First-principles data

compound; space group; system; method; remark; result; measured
tetra-auricupride (AuCu); -; -; EAM (force field); doubtful: it relaxed to a cell whose proportions differ from the given one's by over 8%; ΔE relative to P6̄m2 -20.65 meV per atom; -
HfN₂SiZr₂; Amm2; -; GGA-PBE; doubtful: it includes the strain energy of another functional's geometry; E_f -1.0 eV/atom; -
AgMgTiTl; F4̄3m; fixed MgHfAgTl cell; GGA-PBE; without LO-TO splitting; maximum zone-center phonon frequency (no LO-TO splitting) 185 cm⁻¹; -
AlBiNi₆; Pmm2; -; PET-OMat-S (machine-learned potential); -; lowest Γ-point phonon frequency excluding acoustic modes (imaginary reported as negative) 98.73 cm⁻¹; -
YLuAl2O6; P-3m1; +3.6% uniaxial strain along [0001], other dimensions held; r²SCAN; -; calculated lowest direct band-gap energy E_dir 4.413 eV; -
SnO₂ (tin dioxide); P3₂21; at a pressure of 4 GPa; r²SCAN; -; mean atomic volume 14 Å³/atom; SnO2 (P42/mnm) at ambient pressure: volume = 11.92 Å³/atom (diffraction)
AlGaO₃; R32; fixed InAlO₃ cell; GGA-PBE; -; "elastic constant C33 254.3 GPa; elastic constant C44 34.51 GPa; Voigt-Reuss-Hill Poisson ratio ν_VRH 0.286; isotropic aggregate V_P 6.290 km/s; v_t (polycrystal) 3.446 km/s; Debye temperature from elastic constants 515.9 K"; -
Ge₄S₅Zn; I4/mmm; -; WC; -; mean atomic volume 19 Å³/atom; -
3R-gallium selenide; -; -; PBE+D3; -; calculated E_gap 0.8 eV; band gap = 2.0 eV
PbSe₂Sn₃Te₂; I4/mmm; biaxially strained by -3% in the (001) plane; DFT-LDA; -; "energy relative to the unstrained structure 28.97 meV per atom; average in-plane stress (tensile positive) -5.707 GPa"; -
NbSe₈Ta; P422; -; GGA-PBE; -; mean atomic volume 23 Å³/atom; -
Ge3Sn3N8; Pm; -; PET-OMat-S+D3(BJ) (machine-learned potential); -; mean atomic volume 14 Å³/atom; -
Ge₂O₈SiZr; Cmmm; biaxially strained by +1.6% in the (001) plane; rigid-ion Morse (force field); -; mean atomic volume 10 Å³/atom; -
NaBiF4; R-3m; -; DFT-LDA; -; B_0 59 GPa; -
AgCu₂Sb; F4̄3m; at a pressure of 2 GPa; r²SCAN; -; lowest Γ-point phonon frequency excluding acoustic modes (imaginary reported as negative) 42.17 cm⁻¹; -
BInN₂; P3m1; -; vdW-DF-C09; -; lowest Γ-point phonon frequency excluding acoustic modes (imaginary reported as negative) 181.7 cm⁻¹; -
GaN₃Sc₂; C2/m; ε_[100] = -3%, uniaxial; PET-MAD-S 1.6 (machine-learned potential); -; mean atomic volume 11 Å³/atom; -
zinc-blende aluminum phosphide; -; -; RPBE; -; mean atomic volume 21 Å³/atom; -
Li₇NaO₄; P4̄3m; -; HSE06@PBE; -; calculated lowest direct band-gap energy E_dir 6.051 eV; -
SrZnOsO4; I4mm; -; GGA-PBEsol; -; mean atomic volume 13 Å³/atom; -
HfO₆Pb₂Ti; P4/mmm; at a pressure of 8 GPa; HSEsol; -; calculated E_gap 2.8 eV; -
Sb₁₀Se₃; R3̄m; fixed Sb₁₀Te₃ cell; r2SCAN+rVV10; doubtful: the gap is so narrow that the bands may be crossed or inverted; calculated lowest direct band-gap energy E_dir 0.177 eV; -
GeO₈Si₃; P3; biaxially strained by -1.2% in the (0001) plane; GGA-PBEsol; -; strain component in the direction normal to (0001) 0.300 %; -
VSe₂ (vanadium diselenide); -; sheet; HSE; doubtful: the run may have ended in a false, metastable or unconverged electronic or spin state; largest local spin magnetic moment μ_spin 1.540 μB; -